DFT-r2SCAN predicts that ZrCo2As2 (I4/mmm) has a D(E) averaged from about 0.2 eV below to about 0.2 eV above E_F of 0.369 states/eV per atom, a near-E_F spin polarization of -13.44 % and a largest local spin magnetic moment μ_spin of 0.776 μB.

DFT (LDA) predicts that V3Co2Ir (C2/m) has a D(E) averaged from about 0.2 eV below to about 0.2 eV above E_F of 1.152 states/eV per atom.

DFT-HSE06 predicts that TiAuIn2 (P4/mmm) (remark: without LO-TO splitting) has a top zone-centre optical mode of 230 1/cm.

DFT-HSE06 predicts that hexagonal ZrWIr6 (P-6m2, no. 187) has a softest optical mode frequency at q = 0 (negative if unstable) of 109.2 1/cm.

TM predicts that RbRhTe2 (R-3m) has a cell volume per atom of 28.8 Å³ per atom.

DFT (LDA) predicts that trigonal Ca2Cu3 (P-3m1, no. 164) has a calculated E_g of 0.00 eV.

DFT-PBEsol predicts that monoclinic calcium peroxide (CaO2) (C2/c, no. 15) (+3% strain applied along the [010] axis) has a softest optical mode frequency at q = 0 (negative if unstable) of 167.3 1/cm, a direction-averaged optical dielectric constant of 3.476 and a n_∞ (orientational average) of 1.864. In the lab, unstrained CaO2 (tetragonal, I4/mmm) shows a refractive index of 1.895 (at 589 nm).

HISS gives rhombohedral ordered In0.5Ga0.5Sb (R3m, no. 160) (remark: doubtful) a calculated minimum direct band gap of 0.554 eV. When In0.5Ga0.5Sb (alloy, F-43m) is measured, the band gap is 0.43 eV.

DFT-HSE06 predicts that hexagonal AgTaCu2 (P-6m2, no. 187) has a D(E) averaged from about 0.2 eV below to about 0.2 eV above E_F of 0.436 states/eV per atom and a ⟨v_F⟩ of 6.214 10⁵ m/s.

r2SCAN+D3(BJ) predicts that orthorhombic Ga3AlPAs3 (Pmm2, no. 25) has a calculated minimum direct band gap of 1.472 eV.

DFT-HSE06 gives hexagonal Au5Ag (P-6m2, no. 187) a D(E) averaged from about 0.2 eV below to about 0.2 eV above E_F of 0.258 states/eV per atom.

DFT-PBEsol gives monoclinic Cd3Zn2SeS3Te (Cm, no. 8) a cell volume per atom of 24.5 Å³ per atom.

DFT-PBEsol predicts that cubic HfNbF6 (Fm-3m, no. 225) has a formation energy from the elements of -2.91 eV atom⁻¹.

PET-MAD-S 1.6+D3(BJ) (machine-learned potential) gives trigonal ZnAt2 (P-3m1, no. 164) a cell volume per atom of 33.3 Å³ per atom.

DFT-r2SCAN gives orthorhombic Ti2MoAlN2 (Imm2, no. 44) (at 4 GPa) (remark: without LO-TO splitting) a top zone-centre optical mode of 688 1/cm.

DFT-HSE06 predicts that cubic Ta2MoPt (Fm-3m, no. 225) has a softest optical mode frequency at q = 0 (negative if unstable) of 114.7 1/cm.

DFT-PBEsol gives NaCaAt3 (P63/mmc) (at 3 GPa) a cell volume per atom of 38.6 Å³ per atom.

DFT (LDA) gives trigonal MgLaNi2Bi2 (P-3m1, no. 164) a D(E) averaged from about 0.2 eV below to about 0.2 eV above E_F of 0.561 states/eV per atom.

SevenNet-l3i5 (machine-learned potential) gives tetragonal Mg3Sc2Au2Zn (P-4m2, no. 115) a formation energy from the elements of -0.48 eV atom⁻¹.

DFT-PBEsol gives rutile germanium dioxide (applied [001]–[110] shear of +1.5%) a softest optical mode frequency at q = 0 (negative if unstable) of 148.8 1/cm, a direction-averaged optical dielectric constant of 4.466 and a n_∞ (orientational average) of 2.113. Experimentally, unstrained GeO2 (P42/mnm) has an electronic permittivity of 4.4 (along c). Experimentally, unstrained GeO2 (tetragonal, rutile, P42/mnm) has a refractive index of 2.05.

WC gives Mg3CdTe4 (P-43m) (-0.5% uniaxial strain along [111]) an energy difference ΔE with respect to the unstrained lattice of 0.120 meV/atom and a uniaxial stress (tension positive) of -0.221 GPa.

r2SCAN-L predicts that TiMo3S6Te2 (P3m1) (+1.5% biaxial strain in the (0001) plane) has a D(E) averaged from about 0.4 eV below to about 0.4 eV above E_F of 0.208 states/eV per atom.

PET-OMAD-S (machine-learned potential) predicts that monoclinic Cu2HgSiSSe3 (Cm, no. 8) has a formation energy from the elements of -0.32 eV atom⁻¹.

DFT-r2SCAN predicts that cubic MgTiAuPd (F-43m, no. 216) has a formation energy from the elements of -0.56 eV atom⁻¹.

DFT-HSE06 predicts that tetragonal InTlBi2 (I-42d, no. 122) has a formation energy from the elements of 0.05 eV atom⁻¹.

PET-MAD-S 1.6 (machine-learned potential) predicts that tetragonal Sr3MgAg2 (P4/mmm, no. 123) has a bulk modulus of 27 GPa.

PET-MAD-S 1.6 (machine-learned potential) gives trigonal MgCd4ZnTe6 (P3m1, no. 156) a softest optical mode frequency at q = 0 (negative if unstable) of 16.34 1/cm, an average lattice thermal conductivity at 300 K of 3.670 W/(m K), a lattice thermal conductivity κ_⊥ (normal to c) at 300 K of 3.809 W/(m K), a lattice contribution to the c-axis thermal conductivity at 300 K of 3.391 W/(m K) and an isotopically pure lattice thermal conductivity κ_pure at 300 K, averaged over x, y and z of 3.739 W/(m K).

DFT-PBEsol predicts that LaPt2Si2 (I4/mmm) has a D(E) averaged from about 0.2 eV below to about 0.2 eV above E_F of 0.617 states/eV per atom, a Drude plasma energy ħω_p averaged over directions of 4.912 eV, an in-plane Drude plasma frequency of 4.581 eV, an intraband plasma energy for polarisation parallel to the c axis of 5.515 eV, an orientationally averaged ρλ figure of merit of 11.44 10⁻¹⁶ Ω m² and an in-plane ρ_0 × λ (⊥ c) of 12.38 10⁻¹⁶ Ω m².

DFT-r2SCAN gives orthorhombic Ge3Se (Cmcm, no. 63) a mass density of 5.979 g/cc, an average nearest-neighbour interatomic distance of 2.658 angstrom, an a of 3.415 angstrom, a b lattice parameter of 9.963 angstrom, a lattice parameter c of 9.692 angstrom and an average distance from the Ge site to its first coordination shell of 3.080 angstrom.

HSEsol gives tetragonal Rb2SrSnS4 (I-42m, no. 121) a calculated minimum direct band gap of 3.358 eV.

SCAN+rVV10 predicts that tetragonal Nb2Te (P4/nmm, no. 129) has a cell volume per atom of 21.4 Å³ per atom.

DFT-HSE06 predicts that RuAl3 (Pm-3n) has a formation energy from the elements of -0.55 eV atom⁻¹.